Computed values

With HSE06 hybrid DFT, we obtain for Sb substituting for Te (site 2 of 3) in Mg3Cd2ZnTe6 (space group P-4m2) (1 in 24) (remark: doubtful) a calculated max. energy gap near E<sub>F</sub> of 1.552 eV, a cell spin magnetic moment of 1 μ_B and a highest spin magnetic moment among all atomic sites of 0.336 μ_B. Calculations on LaSe<sub>2</sub> (space group Pma2) with HSE06 hybrid DFT yield a calculated max. energy gap near E<sub>F</sub> of 0.627 eV and a calculated occupied-unoccupied gap of 0.627 eV. As measured, LaSe2 (P21/c) has a band gap of 1.06 eV (film, optical transmission). With HSE06 hybrid DFT, we obtain for Cu substituting for Ag (site 2 of 2) in BaAg2SnS3Se (space group P1) (1 in 8) a calculated max. energy gap near E<sub>F</sub> of 1.419 eV and a calculated occupied-unoccupied gap of 1.419 eV. Calculations on Ga<sub>2</sub>Te<sub>5</sub> (space group I4/m) with HISS yield a calculated max. energy gap near E<sub>F</sub> of 1.876 eV and a calculated occupied-unoccupied gap of 1.876 eV. In the lab, Ga2Te5 (I4/m) shows a smallest direct gap of 1.36 eV (film, optical absorption corrected for scattering). Calculations on selenium incorporated on the oxygen sublattice (next to 1 Si) in Ba<sub>3</sub>SiO<sub>5</sub> (space group I4/mcm) (1-in-20 replacement) with HSE06 hybrid DFT yield a calculated max. energy gap near E<sub>F</sub> of 4.993 eV and a calculated occupied-unoccupied gap of 4.993 eV. Calculations on Sr2ZnPBi (space group P-1) with WC yield a calculated max. energy gap near E<sub>F</sub> of 0.219 eV and a calculated occupied-unoccupied gap of 0.219 eV. With PBE0, we obtain for Cl substituting for O (4-fold site) in Na4MoN2O2 (space group P-1) (1 in 8) a calculated max. energy gap near E<sub>F</sub> of 2.317 eV, a calculated occupied-unoccupied gap of 2.317 eV and a cell spin magnetic moment of 1 μ_B. With HSE12s, we obtain for TaLaN<sub>2</sub>O (space group Pmc2<sub>1</sub>) a calculated max. energy gap near E<sub>F</sub> of 2.060 eV and a calculated occupied-unoccupied gap of 2.060 eV. Experiment gives TaLaN2O (monoclinic perovskite, C2/m) a band gap of 1.95 eV (powder, UV-vis diffuse reflectance). Calculations on a neutral Be vacancy in BeGaAlSe4 (space group I-4) (56-atom cell) with DFT-LDA (remark: doubtful) yield a calculated max. energy gap near E<sub>F</sub> of 0.442 eV. Calculations on a neutral chlorine-site vacancy (2-fold site) in GeFCl (space group P1) (supercell of 36 atoms) with r2SCANh (remark: doubtful) yield a calculated max. energy gap near E<sub>F</sub> of 1.864 eV. Calculations on BiTlNa<sub>2</sub>I<sub>6</sub> (space group R3) with DD-r2SCANH yield a calculated max. energy gap near E<sub>F</sub> of 3.512 eV and a calculated occupied-unoccupied gap of 3.512 eV. With HSE06 hybrid DFT, we obtain for nitrogen incorporated on the oxygen sublattice in MgH<sub>4</sub>O<sub>2</sub>At<sub>2</sub> (space group C2/m) (1-in-8 replacement) a calculated max. energy gap near E<sub>F</sub> of 1.825 eV, a calculated occupied-unoccupied gap of 1.715 eV, a cell spin magnetic moment of 1 μ_B and a highest spin magnetic moment among all atomic sites of 0.601 μ_B. With HSE06 hybrid DFT, we obtain for a neutral silicon-site vacancy (site 4 of 5) in GeSi<sub>5</sub> (space group P-6m2) (supercell of 48 atoms) (remark: doubtful: the cell, or its vacuum, may be too small for this result) a calculated max. energy gap near E<sub>F</sub> of 0.808 eV and a calculated occupied-unoccupied gap of 0.808 eV. With DD-r2SCANH, we obtain for PtSn<sub>3</sub>S<sub>4</sub>Se<sub>4</sub> (space group Pm) a calculated max. energy gap near E<sub>F</sub> of 1.437 eV and a calculated occupied-unoccupied gap of 1.437 eV. With r2SCAN0, we obtain for calcium incorporated on the yttrium sublattice (site 1 of 2) in Sc<sub>3</sub>Y<sub>2</sub>LaO<sub>9</sub> (space group P1) (1-in-4 replacement) a calculated max. energy gap near E<sub>F</sub> of 3.329 eV, a calculated occupied-unoccupied gap of 2.656 eV, a cell spin magnetic moment of 1 μ_B and a highest spin magnetic moment among all atomic sites of 0.674 μ_B. With HSE06 hybrid DFT, we obtain for Rb4CdBr6 (space group R-3c) a calculated max. energy gap near E<sub>F</sub> of 4.472 eV and a calculated occupied-unoccupied gap of 4.472 eV. With HSE06 hybrid DFT, we obtain for tellurium incorporated on the selenium sublattice (next to 1 Ga) in GaLaSe<sub>2</sub> (space group Pm) (doped with 4.17% tellurium) a calculated max. energy gap near E<sub>F</sub> of 0.953 eV and a calculated occupied-unoccupied gap of 0.953 eV. Calculations on indium incorporated on the scandium sublattice in GaSc<sub>2</sub>Y<sub>2</sub>N<sub>5</sub> (space group R-3m) (1-in-6 replacement) with DFT-LDA yield a calculated max. energy gap near E<sub>F</sub> of 0.487 eV and a calculated occupied-unoccupied gap of 0.487 eV. Calculations on a neutral sulfur-site vacancy (site 6 of 9) in a sheet of ordered W<sub>0.4</sub>Mo<sub>0.6</sub>S<sub>1.8</sub>Se<sub>0.2</sub> (supercell of 30 atoms) with HSE06 hybrid DFT yield a calculated max. energy gap near E<sub>F</sub> of 1.575 eV and a calculated occupied-unoccupied gap of 1.575 eV. Calculations on palladium incorporated on the molybdenum sublattice (site 2 of 2) in beta-MoMgO<sub>4</sub> (space group C2/m) (1-in-4 replacement) with HSE06 hybrid DFT yield a calculated max. energy gap near E<sub>F</sub> of 2.095 eV and a calculated occupied-unoccupied gap of 2.095 eV. Experiment gives MoMgO4 (C2/m) an optical gap of 4.97 eV (the energy at which the edge's Urbach tails converge, from 100 to 500 K, by optical absorption, on a single crystal). Calculations on carbon incorporated on the oxygen sublattice in Ru<sub>2</sub>SrO<sub>6</sub> (space group P-31m) (doped with 16.7% carbon) with B3LYP (remark: doubtful: the moment doesn't fit the electron count, so bands are partly filled on this k-mesh) yield a calculated max. energy gap near E<sub>F</sub> of 0.329 eV, a calculated occupied-unoccupied gap of 0.000 eV, a cell spin magnetic moment of 0.667 μ_B and a highest spin magnetic moment among all atomic sites of 0.275 μ_B. Experimentally, undoped Ru2SrO6 (P-31m) has a band gap of 0.4 eV (single crystal, 10 K, Ru L3 RIXS). Calculations on antimony incorporated on the sulfur sublattice (site 2 of 3) in CaPS<sub>3</sub> (space group P2<sub>1</sub>/c) (1-in-24 replacement) with TASK yield a calculated max. energy gap near E<sub>F</sub> of 1.812 eV and a calculated occupied-unoccupied gap of 1.038 eV. Calculations on sulfur incorporated on the tellurium sublattice in HgCd<sub>2</sub>Se<sub>2</sub>Te (space group Imm2) (1-in-5 replacement) with CAM-B3LYP+SOC yield a calculated max. energy gap near E<sub>F</sub> of 2.831 eV and a calculated occupied-unoccupied gap of 2.831 eV. Calculations on ordered W<sub>0.75</sub>Mo<sub>0.25</sub>S<sub>0.75</sub>Se<sub>1.25</sub> (space group P3m1) with GFN1-xTB (tight binding) (remark: doubtful: it relaxed to a cell whose proportions differ from the given one's by over 8%) yield a calculated max. energy gap near E<sub>F</sub> of 0.847 eV and a calculated occupied-unoccupied gap of 0.847 eV. Calculations on CoThSb (space group F-43m) with DD-RSH-CAM yield a calculated max. energy gap near E<sub>F</sub> of 0.890 eV and a calculated occupied-unoccupied gap of 0.890 eV. Calculations on rhenium incorporated on the niobium sublattice in wolframite-type NbScO<sub>4</sub> (space group P2/c) (doped with 25% rhenium) with HISS (remark: doubtful) yield a calculated max. energy gap near E<sub>F</sub> of 2.629 eV. Experimentally, undoped NbScO4 (monoclinic wolframite-type, P2/c) has a band gap of 4.8 eV (powder, UV-vis diffuse reflectance). Calculations on gallium incorporated on the iridium sublattice in IrCa<sub>4</sub>O<sub>6</sub> (space group R-3c) (1-in-4 replacement) with r2SCAN meta-GGA yield a calculated max. energy gap near E<sub>F</sub> of 2.841 eV and a calculated occupied-unoccupied gap of 0.000 eV. With r2SCAN meta-GGA, we obtain for a neutral P-on-Ga antisite in InGaAlP3 (space group P21) (24-atom cell) a calculated max. energy gap near E<sub>F</sub> of 0.417 eV and a calculated occupied-unoccupied gap of 0.000 eV. Calculations on lead incorporated on the aluminum sublattice in monoclinic AlNa<sub>3</sub>F<sub>6</sub> (1-in-4 replacement) with DD-r2SCANH (remark: doubtful) yield a calculated max. energy gap near E<sub>F</sub> of 4.953 eV. Calculations on antimony incorporated on the germanium sublattice in Ca<sub>2</sub>GeO<sub>4</sub> (space group Fddd) (1-in-6 replacement) with TASK yield a calculated max. energy gap near E<sub>F</sub> of 3.251 eV and a calculated occupied-unoccupied gap of 0.904 eV. With DD-r2SCANH, we obtain for Ag<sub>3</sub>NO<sub>3</sub>Se (space group R3c) a calculated max. energy gap near E<sub>F</sub> of 2.362 eV and a calculated occupied-unoccupied gap of 2.362 eV. With r2SCAN meta-GGA, we obtain for a neutral Cs-on-K antisite in Cs4KCuO2Se (space group P4/mmm) (36-atom cell) a calculated max. energy gap near E<sub>F</sub> of 1.087 eV and a calculated occupied-unoccupied gap of 1.087 eV.